| formula | space group | case | method | remark | top optical phonon [cm-1] | experiment |
|---|---|---|---|---|---|---|
| AlAgPtCo | No. 99 | - | SevenNet-l3i5 (machine-learned potential) | without LO-TO splitting | 318 | - |
| rock-salt columbium carbide | - | - | LDA | without LO-TO splitting | 543 | zone-centre TO phonon = 17 THz (zone-centre optical mode, TO and LO not distinguished) |
| SrC<sub>2</sub> (strontium acetylide) | No. 15 | using the CaC<sub>2</sub> cell parameters | RPBE | without LO-TO splitting | 1896 | unstrained SrC2 (I4/mmm): highest zone-centre phonon = 1850 cm⁻¹ (powder) |
| Hg<sub>3</sub>MgO<sub>4</sub> | No. 156 | - | r2SCAN | without LO-TO splitting | 599 | - |
| SnSiGe | No. 8 | +1.6% (100) biaxial strain, out-of-plane dimension fixed | SevenNet-l3i5 (machine-learned potential) | without LO-TO splitting | 335 | - |
| Li2ClF | P4/mmm | +3% uniaxial strain along [100] | PBE | without LO-TO splitting | 499 | - |
| CaF2-type cobalt disilicide | - | -2.25% (111) biaxial strain, out-of-plane dimension fixed | GFN1-xTB (tight binding) | without LO-TO splitting | 381 | - |
| NbZrPb<sub>2</sub>O<sub>6</sub> | No. 99 | - | SevenNet-0 (machine-learned potential) | without LO-TO splitting | 570 | - |
| PbGe<sub>7</sub> | No. 156 | - | PET-OMat-S (machine-learned potential) | without LO-TO splitting | 261 | - |
| NbP (niobium monophosphide) | No. 109 | biaxially strained by +2.25% in the (001) plane | PBEsol | without LO-TO splitting | 384 | unstrained NbP (non-centrosymmetric body-centred tetragonal (NbAs type), I41md): highest zone-centre phonon = 389.2 cm⁻¹ (single crystal, 300 K, polarized micro-Raman) |
| InAlN<sub>2</sub> | No. 166 | under uniaxial strain of +2.25% in the [0001] direction, other dimensions fixed | LDA | without LO-TO splitting | 599 | - |
| HfWTa<sub>3</sub>C<sub>5</sub> | No. 44 | - | PET-MAD-S 1.6 (machine-learned potential) | without LO-TO splitting | 633 | - |
| SbNbO<sub>4</sub> | No. 65 | at 4 GPa | PET-OMat-S (machine-learned potential) | without LO-TO splitting | 627 | - |
| CeRu4P12 | Im-3 | at 4 GPa | MACE-MPA-0 (machine-learned potential) | without LO-TO splitting | 426 | - |
| SnIn<sub>2</sub>Au<sub>2</sub>Sb | No. 115 | - | MACE-MPA-0 (machine-learned potential) | without LO-TO splitting | 126 | - |
| HgPbSe<sub>2</sub> | - | 2D sheet, in-plane strain: -1.5%, biaxial | PBEsol | without LO-TO splitting | 175 | - |
| In<sub>2</sub>NaLiSe<sub>4</sub> | No. 82 | - | MACE-MPA-0+D3(BJ) (machine-learned potential) | without LO-TO splitting | 336 | - |
| CuAg<sub>2</sub>Co | No. 10 | - | MACE-MPA-0 (machine-learned potential) | without LO-TO splitting | 211 | - |
| LaSe (lanthanum monoselenide) | No. 225 | using the LaTe cell parameters | SevenNet-l3i5 (machine-learned potential) | without LO-TO splitting | 86 | - |
| Ni<sub>2</sub>SSe | No. 156 | - | SevenNet-0 (machine-learned potential) | without LO-TO splitting | 351 | - |
| PbSiCSn | No. 156 | - | SevenNet-l3i5 (machine-learned potential) | without LO-TO splitting | 874 | - |
| InScN<sub>2</sub> | No. 166 | uniaxially strained by +0.75% along [0001] | PBE | without LO-TO splitting | 562 | - |
| ThTi<sub>2</sub>O<sub>6</sub> (thorium titanate) | No. 15 | uniaxially strained by +1% along [010] | PBEsol | without LO-TO splitting | 720 | unstrained ThTi2O6 (brannerite (monoclinic), C2/m): highest zone-centre phonon = 765 cm⁻¹ (ceramic, Raman spectroscopy) |
| ZnSc<sub>2</sub>O<sub>4</sub> | No. 160 | - | SevenNet-l3i5 (machine-learned potential) | without LO-TO splitting | 622 | - |